formula  symmetry  method  result  experiment
tetragonal Mn$_2$CoGe  No. 123  r2SCAN  K$_0$ 132 GPa  -
rhombohedral plutonium trichloride (PuCl$_3$)  No. 148  r2SCAN+rVV10  formation energy per atom -2.4 eV atom⁻¹  PuCl3 (P63/m): formation enthalpy -229.8 kcal/mol, or -2.491 eV/atom (298 K)
cubic K$_4$Mg$_3$MnF$_{12}$  No. 229  HSE06  calculated band gap E$_g$ 6.0 eV  -
monoclinic CaGe$_3$S$_4$  No. 6  r2SCAN+SOC  SOC-induced valence-band spin splitting 4 meV; energy separation of the spin-split conduction bands 6 meV; linear spin-splitting coefficient of the conduction band 0.26 eV Å  -
monoclinic dithallium tritelluride (Tl$_2$Te$_3$)  No. 9  r2SCAN+SOC  E$_g$ (r2SCAN+SOC) 0.34 eV  Tl2Te3 (C2/c): band gap 0.7 eV (single crystal, conductivity and Hall effect)
Mg3Zn2As4  C2/m  r2SCAN  resistivity × MFP, worst axis 93.2 ×10⁻¹⁶ Ω m²  -
monoclinic CsTlPb  No. 8  r2SCAN  interband contribution to ε$_2$ at 3 eV 13; interband contribution to ε$_2$ at 5 eV 2.9  -
Rb4SrU3O12  Im-3m  r2SCAN  electron effective mass for density of states calculations 21 mₑ; N$_C$ (300 K) 2.5e+21 per cm³; spacing of the two lowest CBs 0.00 eV; effective hole mass 2.5 mₑ; hole density-of-states effective mass 6.2 mₑ; valence band effective density of states N$_v$ at room temperature 3.9e+20 per cm³  -
rhombohedral TlAg$_2$ScF$_6$  No. 148  r2SCAN shifted to the HSE06 gap  n$_∞$ 1.67; electronic dielectric constant 2.80; index of refraction at 589 nm 1.70; optical birefringence (λ → ∞) 0.007; 589 nm birefringence 0.007; Abbe number 39  -
rhombohedral Ag$_3$Zn$_2$Ga$_6$  No. 166  r2SCAN  n(Ag 4d) per atom summed over filled states 9.8; E$_F$-referenced center of mass of the occupied Ag 4d partial DOS -5.27 eV; n(Zn 3d) per atom summed over filled states 9.9; E$_F$-referenced center of mass of the occupied Zn 3d partial DOS -7.92 eV; n(Ga 4s) per atom summed over filled states 1.3; E$_F$-referenced center of mass of the occupied Ga 4s partial DOS -5.95 eV  -
monoclinic CuFe$_2$(P$_2$O$_7$)$_2$  No. 14  r2SCAN+U  electron effective mass for density of states calculations 7.8 mₑ; N$_C$ (300 K) 5.5e+20 per cm³; energy separation to the next conduction band of the same spin 0.00 eV; absolute energy difference between the majority- and minority-spin conduction band edges 0.49 eV; effective hole mass 6.2 mₑ; hole density-of-states effective mass 2.9 mₑ  -
Ca4Bi2O9  P21/c  HSE06  calculated band gap E$_g$ 2.5 eV  -
Y2MgGa9  P4/mmm  r2SCAN  K$_0$ 68 GPa  -
rhombohedral Ca$_2$Au$_{15}$In$_2$  No. 166  r2SCAN  average imaginary part of the interband relative permittivity (800–2500 nm) 44  -
tetragonal Cs$_2$KTbF$_6$  No. 87  r2SCAN  formation energy per atom -3.6 eV atom⁻¹  -
hexagonal Sc$_3$Ir$_2$PdSn$_3$  No. 189  r2SCAN  average imaginary part of the interband relative permittivity (800–2500 nm) 23  -